Experiment gives Si3N4 (P63/m) a highest zone-centre phonon of 1047 cm⁻¹ (Raman).
Q: What does PBE give for gamma-Si3N4 (Fd-3m) (remark: without LO-TO splitting)?
A: The top zone-centre optical mode is 937 1/cm.

Q: What does r2SCAN give for CuAu-I Ga0.5Al0.5As (+2% [001] uniaxial strain) (remark: without LO-TO splitting)?
A: The top zone-centre optical mode is 373 1/cm.

Task: estimate the MACE-MPA-0 (machine-learned potential) result for Ni3Co4 (I4/mmm) (remark: without LO-TO splitting).
Answer: top zone-centre optical mode 251 1/cm

Q: What does PBE give for Rb2NiTe2 (Immm) (strained +1.5% in shear between [100] and [010]) (remark: without LO-TO splitting)?
A: The top zone-centre optical mode is 229 1/cm.

Q: What does PBE give for PAsO4 (Cmcm) (remark: without LO-TO splitting)?
A: The top zone-centre optical mode is 1084 1/cm.

Q: What does PET-OMat-S (machine-learned potential) give for ScZr2Al (Fm-3m) (remark: without LO-TO splitting)?
A: The top zone-centre optical mode is 241 1/cm.

Task: estimate the SevenNet-l3i5 (machine-learned potential) result for Pt2AuSn (Fm-3m) (remark: without LO-TO splitting).
Answer: top zone-centre optical mode 124 1/cm

Task: estimate the LDA result for CuZn3O4 (C2/m) (remark: without LO-TO splitting).
Answer: top zone-centre optical mode 541 1/cm

As measured, HfO2 (P21/c) has a highest zone-centre phonon of 773 cm⁻¹ (Raman scattering).
Q: What does PBE give for hafnium(IV) oxide (Pca21) (remark: without LO-TO splitting)?
A: The top zone-centre optical mode is 720 1/cm.

Q: What does LDA give for GaAl2P3 (P3m1) (remark: without LO-TO splitting)?
A: The top zone-centre optical mode is 451 1/cm.

Task: estimate the MACE-MPA-0+D3(BJ) (machine-learned potential) result for HfSSe (P3m1) (+0.5% biaxial strain in the (0001) plane) (remark: without LO-TO splitting).
Answer: top zone-centre optical mode 304 1/cm

Task: estimate the PBEsol result for AgW (Pm-3m) (remark: without LO-TO splitting).
Answer: top zone-centre optical mode 161 1/cm

Q: What does r2SCAN give for AgCuAl (P3m1) (pressurized to 3 GPa) (remark: without LO-TO splitting)?
A: The top zone-centre optical mode is 306 1/cm.

Q: What does PBE give for NaFeN (P63mc) (+0.5% biaxial strain in the (10-10) plane) (remark: without LO-TO splitting)?
A: The top zone-centre optical mode is 666 1/cm.

Q: What does r2SCAN give for L12-ordered Cu3Ag ((001) biaxial strain, ε = -1%) (remark: without LO-TO splitting)?
A: The top zone-centre optical mode is 234 1/cm.

Task: estimate the AM05 result for cubic tungstia ((001) biaxial strain, ε = +0.5%) (remark: without LO-TO splitting).
Answer: top zone-centre optical mode 572 1/cm